First-principles data

[PET-OMAD-S (machine-learned potential)] ordered Be5Hf0.5Zr0.5 (No. 191): θD from elastic constants = 686.4 K
[PBEsol] ordered In0.25Ga0.5Al0.25As (No. 115), neutral v_As (next to 2 Ga and 2 In), 64-atom supercell, referenced to the pure elements: formation enthalpy = 2.46 eV
[r2SCAN] AlSb (No. 119) (remark: doubtful: it includes the strain energy of another functional's geometry): formation energy per atom = 0.11 eV atom⁻¹ [measured: AlSb (cubic, F-43m): formation enthalpy -50.2 kJ/mol (298 K)]
[HSE06@PBE] Al4GeO8(001) surface (No. 12), t_film = 15.2 Å: IP = 7.89 eV
[PBE+D3(BJ)] ordered GaSb0.5As0.5 (No. 99): volume per atom = 22.0 Å³/atom
[SevenNet-0 (machine-learned potential)] ordered In0.5Ga0.5AlO3 (No. 146): G_VRH = 83.02 GPa, isotropic Young's modulus in the Voigt–Reuss–Hill (VRH) scheme = 212.3 GPa, C11 = 336.6 GPa, C12 = 137.8 GPa, C13 = 67.38 GPa, C33 = 254.2 GPa
[LDA] In6SbP3As2 (No. 156): formation energy per atom = -0.16 eV atom⁻¹
[r2SCAN] NaCl-type CaTe: calculated Eg = 1.84 eV [measured: optical gap 4.1 eV]
[rev-vdW-DF2] Li3Al2(0001) surface (No. 166), t_film = 14.0 Å (remark: doubtful: it includes the strain energy of another functional's geometry): surface energy γ = 1.96 J/m^2
[r2SCAN] BaPtSi3 (No. 107), neutral v_Ba, periodic cell with 25 atoms: mean outward relaxation of the nearest neighbours around the defect = -0.138 angstrom, displacement d_max of the most displaced host atom = 0.319 angstrom
[SevenNet-0 (machine-learned potential)] TiGeSi2N4O2 (No. 1): θD from elastic constants = 574.4 K
[PBEsol] CoNiB(010) surface (No. 46), t_film = 9.8 Å: D(E) averaged from about 0.2 eV below to about 0.2 eV above EF = 0.954 states/eV per atom, spin polarization near the Fermi level = -16.46 %, largest single-site spin moment (m_max) = 1.229 μ_B
[PBEsol] Fe2NiO3, slab model of the (001) surface, approximately 13 Å thick, with Cu on the outermost Fe sites: calculated Eg = 0.00 eV
[MACE-MPA-0+D3(BJ) (machine-learned potential)] Sc2BiO4Cl (No. 123), neutral v_Cl, 32-atom supercell, referenced to the pure elements: formation enthalpy = 4.12 eV
[PET-OMat-S+D3(BJ) (machine-learned potential)] ZrNI (No. 166), neutral v_N, 24-atom supercell, referenced to the pure elements: formation enthalpy = 3.23 eV
[WC] ordered Hg0.5Zn0.5F2, slab model of the (100) surface, t_film ≈ 10 Å, surface ∥ parent {110}_tet, H replacing the outermost F: E_vac − E_CBM = 4.97 eV